Simulation summary

We ran r2SCAN+rVV10 on rock-salt GeS [Fm-3m] and found that its average volume per atom is 19.4 A^3/atom. Experiment gives GeS (Pnma) a volume of 20.48 Å³/atom (diffraction). We ran GGA-PBEsol on HfWO5 [Pm] (+3% biaxial strain in the (100) plane) and found that its mean in-plane stress σ_∥ (positive = tensile) is 5.854 GPa. When Nb2WMo2 [R-3m] (-3% biaxial strain in the (0001) plane) is calculated with r²SCAN (remark: doubtful), the energy difference ΔE with respect to the unstrained lattice is 28.24 meV atom⁻¹. We ran DFT-LDA on WFeN2 [P-6m2, No. 187] and found that its magnetic moment is 0.00 μB/atom. We ran PBE+SOC on Ta2AsP [Imm2] (-2.25% biaxial strain in the (001) plane) and found that its DOS within ~0.2 eV of E_F is 0.122 states/eV per atom. When body-centered cubic Pt is calculated with MS2, the electronic density of states at the Fermi level N(E_F) is 0.901 states/eV per atom and the Fermi-surface average of v_F is 7.520 10⁵ m/s. When Fe4Mn [I4/mmm] is calculated with GGA-PBEsol, the average volume per atom is 10.8 A^3/atom. We ran EAM (force field) on AlCuNi [P3m1, No. 156] (remark: doubtful: it relaxed to a cell whose proportions differ from the given one's by over 8%) and found that its VRH shear modulus G is 24.66 GPa, its VRH Young's modulus is 65.89 GPa, its C11 is 109.5 GPa, its C12 is 48.77 GPa, its C13 is 38.89 GPa and its C33 is 131.0 GPa. We ran GLLB-SC on ZrHf3S5Se3 [Pm, No. 6] (under uniaxial strain of +3% in the [100] direction) and found that its effective mass of electrons is 0.55 m0. When ordered NiIn0.5Al1.5 [Fmm2, No. 42] is calculated with MACE-MPA-0 (machine-learned potential), the bulk modulus is 96 GPa. We ran GGA-PBEsol on Ti2SiGeN4O2 [P1, No. 1] ((001) biaxial strain, ε = +1%) (remark: doubtful) and found that its effective mass of electrons is 2.76 m0. We ran GGA-PBEsol on NbAlCr2Se6 [R3, No. 146] ((0001) biaxial strain, ε = -0.75%) and found that its average volume per atom is 19.5 A^3/atom. We ran GGA-PBEsol on Zr2HfLa4O12 [R-3, No. 148] (under uniaxial strain of +1% in the [11-20] direction) and found that its average transverse strain is -0.331 %. When TaAg3 [Pm-3m] is calculated with MACE-MPA-0 (machine-learned potential), the average volume per atom is 18.2 A^3/atom. We ran optB88-vdW on Nb2Ta2AsP3 [Cm, No. 8] ((010) biaxial strain, ε = -1.2%) (remark: doubtful) and found that its DOS within ~0.2 eV of E_F is 0.123 states/eV per atom. When TiSiO4 [Cmmm, No. 65] is calculated with GGA-PBEsol, the harmonic mean of the directional hole effective masses is 1.766 m0, the VRH shear modulus G is 149.7 GPa and the VRH Young's modulus is 375.9 GPa. When BN [F-43m] (+1.5% biaxial strain in the (111) plane) is calculated with GFN1-xTB (tight binding), the calculated minimum direct band gap is 9.459 eV. When BN (hexagonal layered, P63/mmc) is measured, the smallest direct gap is 6.36 eV (film, 300 K, photocurrent excitation spectroscopy). We ran GGA-PBE on GaIn2As3 [I-4m2, No. 119] and found that its D_calc is 5.251 g/cm3, its nearest-neighbor distance averaged over all atoms is 2.597 angstrom, its lattice parameter a is 4.271 angstrom, its unit-cell parameter c is 18.17 angstrom and its mean distance between the arsenic site and the 4 closest atoms is 2.619 angstrom. When cristobalite-like GeSe2 [I-42d] (-2.4% uniaxial strain along [100]) is calculated with GGA-PBE, the average volume per atom is 28.9 A^3/atom. When InAu [Pm-3m, No. 221] is calculated with PET-OMAD-S (machine-learned potential), the heat of formation is -0.08 eV per atom. Measurements on InAu (phase not stated) find a formation enthalpy of -10.8 kcal/mol (298.15 K). When rock-salt TiC [Fm-3m, No. 225] (under an applied pressure of 8 GPa) is calculated with DFT-LDA, the average volume per atom is 9.4 A^3/atom. Experimentally, TiC (Fm-3m) at ambient pressure has a volume of 10.13 Å³/atom (diffraction). When Ni5CoFe6 [P4/mmm, No. 123] ((001) biaxial strain, ε = +3%) is calculated with GGA-PBEsol (remark: doubtful: the average over energy may be far from the value at the Fermi level itself, and can even change the other way), the DOS within ~0.4 eV of E_F is 0.900 states/eV per atom. When wurtzite ZnS [P63mc, No. 186] is calculated with GGA-PBEsol, the calculated band gap E_g is 2.15 eV. In experiments on it, the band gap is 3.91 eV (2H, 2 K, gap at Gamma). When MnInO3 [P63/mmc, No. 194] is calculated with HSE (remark: not the ground state), the magnetic moment is 0.80 μB/atom. We ran GGA-PBE on Cu2AuAg [Pmm2] (+0.5% biaxial strain in the (001) plane) (remark: doubtful) and found that its DOS within ~0.2 eV of E_F is 0.300 states/eV per atom. We ran r2SCAN+D3(BJ) on ordered MoSe0.75Te1.25 [Pm, No. 6] (under an applied pressure of 4 GPa) and found that its lattice parameter a is 6.100 angstrom, its unit cell dimension b is 3.377 angstrom, its unit-cell parameter c is 12.90 angstrom, its D_calc is 7.879 g/cm3, its nearest-neighbor distance averaged over all atoms is 2.624 angstrom and its minimum first-shell distance around Se is 2.509 angstrom. We ran GGA-PBEsol on Eu2STe [P4/mmm] (+1% uniaxial strain along [001]) and found that its highest spin magnetic moment among all atomic sites is 7.052 μB. We ran SevenNet-0 (machine-learned potential) on InAg [P4/mmm, No. 123] (remark: doubtful: it relaxed to a cell whose proportions differ from the given one's by over 8%) and found that its average volume per atom is 21.0 A^3/atom. We ran SevenNet-0 (machine-learned potential) on Na3Cl2Br [P-6m2, No. 187] and found that its heat of formation is -1.77 eV per atom. We ran GGA-PBEsol on Hf2ZrTiO8 [I-42m] (+1% uniaxial strain along [110]) (remark: doubtful) and found that its effective mass of electrons is 2.58 m0. We ran GGA-PBE on ordered Ge0.5Si0.5O2 [P-421m, No. 113] (lattice fixed to that of SnSiO4) (remark: without LO-TO splitting) and found that its highest Γ-point phonon frequency is 699 cm-1. When InBiS2Te [Imm2, No. 44] is calculated with GGA-PBE, the heat of formation is -0.24 eV per atom.